Calculations on GaAl2N3 (Pm) (+1% uniaxial deformation along [010]) with PET-MAD-S 1.6 (machine-learned potential) yield a volume of 10.8 Å^3/atom.
With HSE03, we obtain for BaAl2ZrO6 (R32) a calculated band gap E_g of 4.28 eV.
Calculations on Al3PAs2 (I-4m2) with PET-OMAD-S (machine-learned potential) yield a bulk modulus B of 72 GPa.
Calculations on cubic perovskite SrNbO3 (Pm-3m) (at a pressure of 5 GPa) with RPBE (remark: doubtful) yield a density of states within about 0.2 eV of the Fermi energy of 0.248 states/eV per atom.
Calculations on wurtzite magnesium telluride (biaxial ε_∥ = -1.5%, (0001) plane) with GW (G0W0 from PBE) yield a calculated band gap E_g of 3.72 eV. Experimentally, unstrained MgTe (β, wurtzite, P63mc) has a band gap of 3.49 eV (direct).
With rigid-ion Morse (force field), we obtain for MnZnO2 (P3m1) (biaxial ε_∥ = +3%, (0001) plane) a volume of 12.6 Å^3/atom.
Calculations on Sr2ZrTiO6 (Amm2) with r²SCAN yield a calculated band gap E_g of 3.23 eV.
Calculations on a sheet of BiSbSeTe2 (-1.5% biaxial strain in its plane) with r²SCAN+D3(BJ) yield an electron effective mass m* of 0.11 m_e.
With PBE, we obtain for Zr2CN (P-3m1) a volume of 12.6 Å^3/atom.
Calculations on Sn2GeSe6 (P-31m) with LDA yield a volume of 24.1 Å^3/atom.
With MACE-MPA-0+D3(BJ) (machine-learned potential), we obtain for Mg4ZrTiO8 (C2/m) (+4.5% uniaxial deformation along [001]) a volume of 11.6 Å^3/atom.
With r²SCAN, we obtain for Ba3ZrSn2O9 (P4/mmm) a formation enthalpy of -2.85 eV/atom.
With PBE+D3(BJ), we obtain for Al4Se3Te3 (P2/m) (biaxial ε_∥ = -1%, (001) plane) a cell length a of 6.564 Å, a cell length b of 3.727 Å, a c-axis lattice parameter of 9.699 Å, a calculated density of 5.094 g/cm³, an avg. NN distance r_NN of 2.561 Å and a shortest Se–neighbor distance in the first coordination shell of 2.439 Å.
Calculations on PbGe (F-43m) with PBEsol yield a calculated density of 7.397 g/cm³, an avg. NN distance r_NN of 2.732 Å, a cell length a of 6.310 Å and a minimum Pb–neighbor distance d_min of 2.732 Å.
With PBE, we obtain for KSrCO3F (P-6m2) (-0.75% uniaxial deformation along [0001]) an electron effective mass m* of 0.62 m_e.
Calculations on TiWCN (R3m) with PBEsol yield a formation enthalpy of -0.80 eV/atom.
Calculations on Pb3SnTi2O9 (Pmm2) with r²SCAN0 yield a calculated band gap E_g of 4.13 eV.
Calculations on InAlBi2 (P-4m2) with rSCAN yield a volume of 35.6 Å^3/atom.
With PBEsol, we obtain for Cd2Sb2O5 (P-3m1) (remark: doubtful) a density of states within about 0.2 eV of the Fermi energy of 0.074 states/eV per atom.
Calculations on T2-MgAl2C2 with GW (G0W0 from PBEsol) yield a calculated band gap E_g of 2.45 eV.
With PBEsol, we obtain for K5AuAs2 (P63/mmc) (biaxial ε_∥ = +1.6%, (10-10) plane) a c-axis lattice parameter of 19.46 Å, a calculated density of 3.274 g/cm³, an avg. NN distance r_NN of 3.000 Å, a shortest As–neighbor distance in the first coordination shell of 2.485 Å, a longest As–neighbour distance in the first coordination sphere of 2.485 Å and a strain along the (10-10) plane normal of -0.929 %. When unstrained K5AuAs2 (P63/mmc) is measured, a = 5.73, c = 19.216 Å (single crystal, single-crystal X-ray diffraction).
Calculations on AlBNAs (P-6m2) with PBE+D3(BJ) yield a lowest ω_opt(Γ) (< 0 if imaginary) of -58.65 cm^-1.
With PBEsol, we obtain for an isolated sheet of GeTe (germanium(II) telluride) (in-plane ε_xx = ε_yy = -1%) a strain-induced change in total energy of 2.176 meV atom⁻¹ and an average in-plane stress (tensile positive) of -0.721 N/m.
With PBEsol, we obtain for Co5Ge2Si3 (C2/m) (biaxial ε_∥ = -1.5%, (001) plane) a density of states within about 0.2 eV of the Fermi energy of 0.594 states/eV per atom, an electron spin polarization in an energy window around E_F of -8.04 %, a largest local spin magnetic moment μ_spin of 0.538 μB, a strain-induced change in total energy of 2.552 meV atom⁻¹ and an average in-plane normal stress (+ tensile, − compressive) of -2.208 GPa.